Crystal; Symmetry; Case; Theory; Remark; Result; experiment
ZnRu4V2Si; P4/nmm; (2,2) superlattice; r²SCAN; -; calculated E_gap 0.00 eV; -
Cs2BaSrSb2; Pccm; 1 + 1 superlattice; WC; doubtful: it includes the strain energy of another functional's geometry; formation energy from the elements -0.79 eV/atom; -
GaCoFeMn; I-4m2; (3,3) superlattice; GGA-PBEsol; doubtful; "density of states within about 0.4 eV of the Fermi energy 0.837 states/eV per atom; spin polarization P close to the Fermi level 32.64 %; highest spin moment of any atom 2.489 Bohr magnetons"; -
TiY3O; Pm-3m; -; r²SCAN; doubtful; magnetic moment per atom 0.56 μB per atom; -
MgPb2SnSe2S2; Cm; 1 + 1 superlattice; HSE; -; formation energy from the elements -0.71 eV/atom; -
Ga2Mn2Se5; -; isolated sheet; BEEF-vdW; not the ground state; vacuum work function 4.29 eV; -
FeTa3; Cmcm; -; r²SCAN; -; formation energy from the elements 0.12 eV/atom; -
Ga2Ni2IrRuLi2; P-4m2; (2,2) superlattice; vdW-DF2; -; density of states within about 0.4 eV of the Fermi energy 0.591 states/eV per atom; -
GaPtSi; P4/nmm; -; r²SCAN; -; density of states within about 0.4 eV of the Fermi energy 0.319 states/eV per atom; -
NiPdFe3Co; Pm; -; PET-OMat-S (machine-learned potential); -; cell volume per atom 12.2 A^3/atom; -
BaSrAu2P2; I-4m2; 1 + 1 superlattice; HSE12s; -; calculated E_gap 0.00 eV; -
ZrCo2Ge2; I4/mmm; -; AM05; -; density of states within about 0.4 eV of the Fermi energy 0.732 states/eV per atom; -
zinc monoxide (ZnO); -; -; r²SCAN; -; cell volume per atom 11.8 A^3/atom; volume = 11.80 Å³/atom (diffraction)
orthorhombic palladium monogermanide; -; -; r²SCAN; -; "cell parameter a 5.797 angstrom; lattice parameter b 3.544 angstrom; cell parameter along the c axis 6.282 angstrom; density ρ 9.215 g/cm3; mean NN distance 2.495 angstrom; mean Pd–neighbor distance (10 nearest neighbors) 2.743 angstrom"; a = 5.782, b = 3.481, c = 6.259 Å (on the paper's own axes)
Ni3Cu3MoTa; P3m1; (2,2) superlattice; r²SCAN; -; cell volume per atom 12.4 A^3/atom; -
Zn2Eu2SiGe; P-6m2; (1,1) superlattice; mBEEF; -; calculated E_gap 0.00 eV; -